* ScNi4Al8 (No. 139): DFT-PBE atomic volume 14.1 A^3/atom
* NaNiGe (No. 129): r2SCAN+rVV10 atomic volume 18.0 A^3/atom
* Sc2Ni2PbBi (P-4m2): DFT-r2SCAN mass density 8.62 g/cm³, formation energy with respect to competing phases -22 meV per atom, E_coh 4.33 eV per atom, DOS at the Fermi level 0.59 per eV per atom
* Cs3(HF2)2I (Amm2): perturbation theory for the dielectric response (r2SCAN) optical dielectric constant entering the Fröhlich polaron model 2.50
* BeInF5 (P-1): r2SCAN+rVV10 mass density 3.85 g/cm³, formation energy with respect to competing phases 26 meV per atom, E_coh 4.67 eV per atom
* tantalum(V) oxide (No. 141): DFT-PBEsol E_f -2.89 eV per atom; vs observed: Ta2O5 (phase not stated): formation enthalpy = -2090 kJ/mol (298 K)
* sodium hexafluorobismuthate (No. 148): r2SCAN+rVV10 atomic volume 14.7 A^3/atom; vs observed: volume = 16.36 Å³/atom (diffraction)
* Si: silicon with 1 Cu and 2 H added, and 1 Si removed, in charge state −1, structure 2839a0: PBEsol energy relative to the starting structure 0.02 eV